{"compound": "brucite Mg(OH)2", "space_group": "P-3m1", "method": "MS2", "remark": "without LO-TO splitting", "highest phonon wavenumber at q = 0 (without LO–TO splitting) [cm⁻¹]": 3774, "expt.": "highest zone-centre phonon = 3698 cm⁻¹ (brucite, powder, FTIR)"}
{"compound": "hcp Tm", "space_group": "P63/mmc", "method": "AM05", "remark": "4f moments left out", "net magnetic moment μ [μ_B/atom]": 0.00, "expt.": "saturation moment per atom = 7.12 μB (observed saturation moment)"}
{"compound": "W2ZrO8", "space_group": "P213", "method": "BEEF-vdW", "formation energy from the elements [eV atom⁻¹]": -2.52}
{"compound": "orthorhombic I", "space_group": "Cmce", "method": "r²SCAN+rVV10, corrected for spin-orbit coupling", "calculated E_g^dir [eV]": 1.26, "expt.": "band gap = 1.3 eV"}